{"compound": "Ba2FeNbO6 (barium iron niobium oxide)", "space_group": "P4/mmm", "system": "(001)-plane biaxial strain: +3%, cell clamped out of plane", "method": "revTPSS", "remark": "not the ground state", "net moment [μB/atom]": 0.4}
{"compound": "åkermanite-type Sr2CoSi2O7", "method": "PBE+U", "net moment [μB/atom]": 0.0, "expt.": "saturation moment per atom = 0.2917 μB (single crystal, in a saturating field, 2 K, high-field magnetization up to 32 T)"}
{"compound": "Ru-Co-Ni compound Ru2CoNi", "space_group": "P3m1", "system": "lattice parameters set to Ru2IrNi values", "method": "DFT (r2SCAN)", "net moment [μB/atom]": 0.7}
{"compound": "Fe3NiN (iron nickel nitride)", "space_group": "Pm-3m", "method": "DFT (PBEsol)", "net moment [μB/atom]": 1.5, "expt.": "saturation moment per atom = 1.43 μB (powder)"}
{"compound": "Pd-Ni compound PdNi", "space_group": "R-3m", "method": "revTPSS", "net moment [μB/atom]": 0.5}
{"compound": "Mn2AuAl", "space_group": "Pmmm", "method": "DFT (PBE)", "net moment [μB/atom]": 1.6}
{"compound": "NaLiTiCoO4", "space_group": "Cm", "system": "+1.5% shear deformation between [001] and [010]", "method": "PW91", "net moment [μB/atom]": 0.4}
{"compound": "FeSbO4", "space_group": "F222", "system": "+2.4% biaxial strain in the (100) plane", "method": "r2SCAN+rVV10", "net moment [μB/atom]": 0.0}
{"compound": "LiCu2CrO3", "space_group": "P42/mnm", "method": "PBE+U", "net moment [μB/atom]": 0.4}
{"compound": "Fe3Pb", "space_group": "Fm-3m", "method": "DFT (PBE)", "net moment [μB/atom]": 1.7}
{"compound": "Ru-Co-Ni compound RuCoNi", "space_group": "P2_1/m", "system": "ε_biax = +1.5% in the (100) plane", "method": "vdW-DF2", "net moment [μB/atom]": 0.5}
{"compound": "AgCrSe2 (silver chromium selenide)", "space_group": "R3m", "system": "ε_biax = -0.5% in the (0001) plane", "method": "DFT (PBE)", "net moment [μB/atom]": 0.8, "expt.": "unstrained AgCrSe2 (hexagonal delafossite-type, polar R3m): saturation moment per atom = 0.7 μB (single crystal, in a saturating field, pulsed-field magnetization)"}
{"compound": "KRb3Ni2O4 (potassium rubidium nickel oxide)", "space_group": "Amm2", "method": "hybrid DFT (HSE06)", "net moment [μB/atom]": 0.4}
{"compound": "La2FeAlO6 (lanthanum iron aluminum oxide)", "space_group": "Fm-3m", "system": "P = 6 GPa", "method": "DFT (PBE)", "net moment [μB/atom]": 0.5}
{"compound": "La3Mn3Al2C2 (lanthanum manganese aluminum carbide)", "space_group": "P-4m2", "system": "P = 8 GPa", "method": "DFT (r2SCAN)", "net moment [μB/atom]": 0.9}
{"compound": "BaSrCoO3", "space_group": "Imm2", "system": "at 3 GPa", "method": "DFT (PBE)", "net moment [μB/atom]": 0.2}